[PBE0] cubic CdTe: calculated min. direct gap = 2.09 eV, ρ_calc = 5.63 g/cc; vs observed: band gap = 1.45 eV (cubic), density = 5.87 g/cm³ (cubic, 300 K)
[r2SCAN] Sr₂CaPN in Ima2: formation energy = -1.1 eV atom⁻¹
[PBEsol, Reuss's bound at 300 K] LiHg₂Cd in Cmcm: Reuss lower bound on the bulk modulus at T = 300 K from GGA-PBEsol = 42 GPa
[r2SCAN] NaRhIrAs₂ in I4̄m2: maximum zone-center phonon frequency without the nonanalytic correction = 254 cm-1, lowest optical phonon frequency = 86 cm-1, frequency ω for in-phase motion of sodium and its periodic copies = 92 cm-1
[r2SCAN] ZnAl2P4 in Pna21: decomposition energy (negative if stable) = 67 meV per atom
[r2SCAN+rVV10] BaThTe₄ in P2₁: calculated min. direct gap = 0.76 eV
[r2SCAN+rVV10] Sb₂O₃ in Fd3̄m: ρ_calc = 5.67 g/cc, decomposition energy (negative if stable) = -32 meV per atom, energy of cohesion = 4.27 eV atom⁻¹; vs observed: density = 5.5 g/cm³ (senarmontite, specific gravity of mineral); Sb2O3 (phase not stated): cohesive energy = 4.14 eV per atom (heats of formation)
[DD-r2SCANH with spin-orbit coupling] Zr3SnO8 in P2: calculated bandgap = 6.1 eV
[r2SCAN] SrSnSe₂ in C2/c: electronic dielectric permittivity εel (r2SCAN meta-GGA) = 9.01
[optB86b-vdW] TeO₂ in P2₁/c: ρ_calc = 5.76 g/cc, decomposition energy (negative if stable) = 7 meV per atom; vs observed: TeO2 (paratellurite, P41212): density = 5.99 g/cm³ (298 K)
[r2SCAN] KBeB₃N₄ in P1: formation energy = -1.2 eV atom⁻¹
[r2SCAN] Ca₃Mg₃PdAl₂ in P6̄2m, wavelength: 532, thickness: 10: CIELAB chroma = 1, solar absorptivity of a planar surface = 29 %, daylight transmittance at a film thickness of 10 nm = 34 %, energy width of the hyperbolic regime = 0.00 eV, polarised reflectance contrast ΔR at 532 nm = 21 points
[an independent-particle absorption spectrum (r2SCAN+rVV10, shifted to HSE06's gap)] K₂SnO₂ in P2₁2₁2₁: birefringence at 589 nm = 0.128, n(589 nm) = 2.01, calculated energy of the absorption threshold above the fundamental gap = 0.00 eV
[r2SCAN] Li₅BCH₂ in P6̄m2: formation energy = -0.3 eV atom⁻¹
[r2SCAN] Ba₁₆Re₆O₃₇ in C2/m: minimum interband spacing to the next-higher band over near-edge electron states = 0.20 eV, closest approach in energy of the top valence band to the next lower band around the VBM = 0.10 eV, magnitude of the exchange splitting of the conduction band edge = 0.00 eV, absolute VBM offset between spin channels = 0.00 eV, average effective mass of the heavier carrier = 1.58 m0
[r2SCAN] LuHfO₃F in P2₁: cell volume per atom = 12 Å^3/atom
[linear response in PBEsol] ScAu₂Al in Fm3̄m: electron-phonon mass enhancement parameter λ = 1.22; vs observed: electron–phonon coupling constant = 0.77 (by McMillan's formula, inverted McMillan formula from Tc and the Debye temperature)
[r2SCAN] LiTi₃O₄ in Pm3̄m: total magnetic moment per atom = 0.1 Bohr magnetons per atom
[r2SCAN] PtZnSi in Pnma: formation energy = -0.5 eV atom⁻¹
[HSE06] Re₄Se₃S₅ in P1: calculated bandgap = 1.6 eV
[r2SCAN] LiCuZnS₂ in P3m1: total magnetic moment per atom = 0.0 Bohr magnetons per atom
[r2SCAN] Ta₂NbGaB₄ in P3m1: cell volume per atom = 11 Å^3/atom
[PBEsol] Ba₂Sr₂Sn₃Si in Imm2: total magnetic moment per atom = 0.0 Bohr magnetons per atom
[r2SCAN] RbSeO₂F in Ama2, spin-restricted: calculated bandgap = 3.9 eV
[PBEsol] SeO2 in Cc: cell volume per atom = 15 Å^3/atom; vs observed: SeO2 (P42/mbc): volume = 14.58 Å³/atom (139 K, diffraction)
[r2SCAN] NaNbN₂ in R3̄m: lowest direct bandgap of the r²SCAN bands used as model input = 1.64 eV
[G0W0 with the Bethe-Salpeter equation (from r2SCAN)] CsAu(OH)₂ in P1: lowest G₀W₀-BSE excitation energy at Q = 0 = 4.40 eV, calculated exciton binding energy included in the optical gap = 2.02 eV
[r2SCAN] Ca₂ZnSn₃ in P6₃/mmc: formation energy = -0.5 eV atom⁻¹
[r2SCAN] NaSbN₂ in I4̄2d, spin-restricted: formation energy = 0.1 eV atom⁻¹
[r2SCAN] CsMgBr3 in P63/mmc: maximum zone-center phonon frequency without the nonanalytic correction = 328 cm-1, Raman shift of the most intense peak = 157 cm-1, absolute Raman efficiency of the dominant line at wavenumbers greater than 50 cm⁻¹ = 90.6 10⁻⁹ per cm and steradian, Raman efficiency summed over all non-longitudinal modes above 50 cm⁻¹ = 140.2 10⁻⁹ per cm and steradian, area of the dominant Raman line normalised to that of the whole spectrum = 65 %
[r2SCAN+D4, averaged at 300 K] WS₂ in P6̄m2: avg. mh* = 0.89 m0; vs observed: WS2 (single layer, P63/mmc): hole mass = 0.4 m_e (monolayer, film, 110 K, ARPES)
[r2SCAN with independent particles and r2SCAN's gap, at long wavelengths] ScNiP in F-43m: static birefringence Δn (IPA) = 0.000, static refractive index in the independent-particle approximation = 3.93